Task: estimate the r²SCAN+U result for Co2O(PO4) in P4122, #91.
Answer: formation energy per atom -1.82 eV per atom

Task: estimate the r2SCAN result for MgIr3B2 in P6/mmm, #191.
Answer: net magnetization 0.00 μB/atom

Task: estimate the HSE06 result for AlRuO4 in I41md.
Answer: V/N 9.7 A^3/atom

Q: What does PBE give for AlO(OH) in Pmn21, #31?
A: The density is 3.42 g/cc, the E_compound − E_competing phases is 35 meV atom⁻¹ and the cohesive energy is 5.23 eV per atom.
Experimentally, it has a density of 3.533 g/cm³ (δ).

Task: estimate the PBEsol result for K2CdZnF6 in Fm-3m, #225.
Answer: density 4.11 g/cc

Q: What does PBEsol+DMFT at 600 K with a fixed double counting, paramagnetic give for CoNiH2 in R-3m, #166 (double counting: fixed, kelvin: 600)?
A: The energy gap from paramagnetic DMFT is 0.0 eV, the DMFT mass renormalization is 1.9, the DMFT Sommerfeld coefficient Cel/T per formula unit is 16.7 mJ/(mol K²), the largest long-lived local moment of the paramagnet along a single axis from dynamical mean-field theory is 0.6 μB and the maximum root-mean-square z component of the instantaneous local moment in DMFT is 1.51 μB.

Task: estimate the r²SCAN+U+rVV10 result for MnH2F4 in Fdd2, #43.
Answer: formation energy per atom -2.21 eV per atom

Task: estimate the r²SCAN+rVV10 result for KAg2BaTe4 in I4mm, #107.
Answer: V/N 30.7 A^3/atom

Q: What does r²SCAN+U give for BeMnO3 in R-3c, #167?
A: The net magnetization is 0.00 μB/atom.

Q: What does r²SCAN, from the Fermi surface give for Zr2TcH6 in I4/mmm, #139?
A: The mean plasma frequency is 3.48 eV.

Task: estimate the r2SCAN result for LiRhPtZn in F-43m, #216.
Answer: net magnetization 0.00 μB/atom

Q: What does r²SCAN+U give for Ca2CrF6 in Pmma, #51?
A: The V/N is 13.9 A^3/atom.

Task: estimate the r2SCAN result for AgSe5 in C2, #5.
Answer: net magnetization 0.00 μB/atom

Q: What does r2SCAN give for Ca2Nb2O7 in Cmc21?
A: The V/N is 13.0 A^3/atom.
When Ca2Nb2O7 (Pna21) is measured, the volume is 12.72 Å³/atom (diffraction).

Task: estimate the G0W0 with the Bethe-Salpeter equation (from r²SCAN) result for two-layer pseudowollastonite (CaSiO3).
Answer: theoretical optical bandgap at the G0W0/BSE level 7.17 eV, lowest G₀W₀-BSE excitation energy at Q = 0 7.22 eV and theoretical excitonic binding energy entering the optical bandgap 0.77 eV

Task: estimate the PBE result for La2Pd6Cu3Al8 in R-3m, #166.
Answer: net magnetization 0.00 μB/atom

Task: estimate the r²SCAN+rVV10 result for TlAgCd2Te3 in R3m, #160.
Answer: theoretical bandgap 0.00 eV

Q: What does r2SCAN give for LuPdTl in P-62m?
A: The V/N is 21.1 A^3/atom.

Q: What does r2SCAN give for KBF4 in R3m, #160?
A: The V/N is 14.0 A^3/atom.
Measurements on KBF4 (Pnma) find a volume of 13.90 Å³/atom (diffraction).

Task: estimate the HSE06 result for Al3BP4O16 in I-4, #82.
Answer: theoretical bandgap 7.98 eV

Task: estimate the r²SCAN+D4 result for GaOI in Pca21.
Answer: theoretical smallest direct bandgap minus fundamental bandgap of an isolated layer 0.06 eV, monolayer ionization potential 5.74 eV, vacuum-level shift from one side of a freestanding layer to the other 0.00 eV, theoretical band gap increase from bulk to freestanding monolayer 0.28 eV and total magnetic moment per area of an isolated single layer 0 μB per nm²

Task: estimate the r2SCAN result for BaCaZr2O6 in Cmcm, #63.
Answer: formation energy per atom -3.55 eV per atom

Q: What does r2SCAN give for Ce2O2(CN2) in P-3m1?
A: The density is 5.21 g/cc, the E_compound − E_competing phases is -46 meV atom⁻¹ and the cohesive energy is 6.68 eV per atom.

Task: estimate the r²SCAN+rVV10 result for La10Ru5Cl4 in C2/m, #12.
Answer: net magnetization 0.00 μB/atom